Crystal	Symmetry	System	Functional	Remark	Result	lab value
manganese aluminum	Pm3̄m	-	HSE06 hybrid DFT	-	DOS near E_F (about ±0.4 eV) 0.331 states/eV per atom; electron spin polarization in an energy window around E_F -55.67 %; largest on-site spin moment 3.915 μB	MnAl (τ, P4/mmm): ordered moment 1.94 μB (for Mn)
Pt₃Ni₅GeSi₃	Pm	neutral Pt vacancy (V(Pt)) (10-fold site), pure-element reservoirs, 24-atom supercell	PET-OMat-S (machine-learned potential)	doubtful: a label or description may not fit the structure that was computed	E_f 1.26 eV	-
Al₃PAs₂(010) surface	Imm2	film thickness 17.9 Å	DFT-LDA	doubtful: it includes the strain energy of another functional's geometry	surface energy per unit area 0.92 J m⁻²	-
Ca₂Ga₇Ge	P4̄m2	neutral Ga vacancy (V(Ga)) (site 3 of 5), pure-element reservoirs, 30-atom supercell	PET-MAD-S 1.6 (machine-learned potential)	-	E_f 0.39 eV	-
Y₂AuSi₂(100) surface	P4/mbm	film thickness 6.8 Å	DFT-LDA	-	calculated bandgap 0.00 eV	-
Ti₅MoCu₂(100) surface	I4/mmm	film thickness 11.1 Å	DFT (PBEsol)	-	surface energy per unit area 2.11 J m⁻²	-
Ti₄SnN₂O	P6̄m2	-	DFT (PBEsol)	-	DOS near E_F (about ±0.2 eV) 0.523 states/eV per atom; shear modulus (VRH average) 104.7 GPa; Hill-averaged Young's modulus 265.9 GPa; second-order elastic constant C11 335.6 GPa; second-order elastic constant C12 126.8 GPa; second-order elastic constant C13 116.9 GPa	-
Ta₂Ir₅RuSi₄	I4/mmm	-	r2SCAN meta-GGA	-	enthalpy of formation -0.62 eV per atom	-
Ir₃PtCu₄	C2/m	-	TPSS	doubtful: it includes the strain energy of another functional's geometry	enthalpy of formation 0.16 eV per atom	-
SrCuAs	P6̄m2	-	MS2	-	calculated bandgap 0.00 eV	-
Co₄InS₈(001) surface	F4̄3m	film thickness 4.8 Å	DFT (PBEsol)	-	mean nearest-neighbour (NN) spacing 2.189 Å; film thickness (nucleus to nucleus) 2.764 Å; minimum nearest-neighbour distance 2.130 Å	-
Si₃C(112̄0) surface	P6̄m2	film thickness 5.1 Å	PET-OMat-S (machine-learned potential)	-	surface energy per unit area 0.78 J m⁻²	-
Cu₂ZrS₃(001) surface	C2/m	film thickness 6.4 Å	r2SCAN meta-GGA	-	IP 4.63 eV	-
diniobium carbide(112̄0) surface	P3̄m1	film thickness 6.2 Å	r2SCAN meta-GGA	-	DOS near E_F (about ±0.2 eV) 0.810 states/eV per atom	-
BaMgAu₂Ga(100) surface	I4̄m2	film thickness 6.6 Å	BEEF-vdW	doubtful	DOS near E_F (about ±0.2 eV) 0.480 states/eV per atom	-
La₄SnPbO₁₀	P2/m	-	DFT (PBEsol)	-	v_L (polycrystal) 5.474 km s⁻¹; transverse acoustic velocity v_T in polycrystalline form 2.845 km s⁻¹; θ_D from the mean sound velocity 396.7 K	-
Ti₂SnO₆	P3̄1m	-	SevenNet-0 (machine-learned potential)	without LO-TO splitting	highest-frequency Γ mode without LO–TO splitting 693 cm-1	-
YRuPdSi₂	I4̄m2	neutral H interstitial (Hᵢ), supercell of 25 atoms	r2SCAN meta-GGA	-	largest host-atom relaxation distance 0.089 Å	-
ScAl2Si2	P-3m1	(10-11) surface, 9.3 Å film	DFT (PBEsol)	-	surface energy per unit area 0.96 J m⁻²	-
BaPt₃	R3̄m	-	r2SCAN+SOC	doubtful: it includes the strain energy of another functional's geometry	enthalpy of formation -0.68 eV per atom	-
Sr₆RhSb₂(101̄0) surface	P6̄2m	film thickness 15.0 Å	HSE03	doubtful	DOS near E_F (about ±0.2 eV) 0.449 states/eV per atom	-
orthorhombic silicon disulfide	-	Rh-on-Si substitution (Rh(Si)), Rh doping level: 10%	rVV10	-	cell spin magnetic moment 1 μB; largest on-site spin moment 0.403 μB	-
Ti₂TaFe	P4/mmm	neutral Ti-on-Ta antisite (Ti(Ta)), pure-element reservoirs, 32-atom supercell	DFT (PBEsol)	-	E_f -0.09 eV	-
Po₃Bi₂	R3̄m	isolated sheet, thickness 1 layer	HSE06+D3(BJ)	-	calculated minimum direct band gap 1.052 eV	-
Hf4ZnGa	P4/mcc	(101) surface, 4.0 Å film	rev-vdW-DF2	-	DOS near E_F (about ±0.2 eV) 1.167 states/eV per atom	-
TiNb(110) surface	Pm3̄m	film thickness 13.7 Å	HSE06 hybrid DFT	-	calculated bandgap 0.00 eV	-
MoNiP	Pnma	-	DFT (PBEsol)	-	volume 12.0 Å^3/atom	MoNiP (P-62m): volume 12.24 Å³/atom (diffraction)
Mg₂Zn₅CdSe₈	P1	near configuration	HSE06 hybrid DFT	-	calculated maximum gap around the Fermi energy 2.463 eV; calculated electronic gap between occupied and empty levels 2.463 eV; binding energy E_b of the defect pair (negative for attraction) -0.050 eV	-
TaCu(101) surface	P4/nmm	film thickness 10.4 Å	vdW-DF3-opt1	doubtful: it includes the strain energy of another functional's geometry	surface energy per unit area 2.55 J m⁻²	-
La2Cu2O5	Pbam	As substituting for Cu, 1 in 8	r2SCAN+SOC	-	DOS near E_F (about ±0.4 eV) 0.198 states/eV per atom	-
InAlTe₂	R3m	-	DFT (PBEsol)	-	DOS near E_F (about ±0.2 eV) 0.253 states/eV per atom; mean carrier speed at the Fermi energy 6.236 10⁵ m/s; shear modulus (VRH average) 23.52 GPa; Hill-averaged Young's modulus 59.31 GPa; second-order elastic constant C11 71.37 GPa; second-order elastic constant C12 29.04 GPa	-
Fe3Al5	P4/mmm	-	r2SCAN+rVV10	-	enthalpy of formation -0.21 eV per atom	-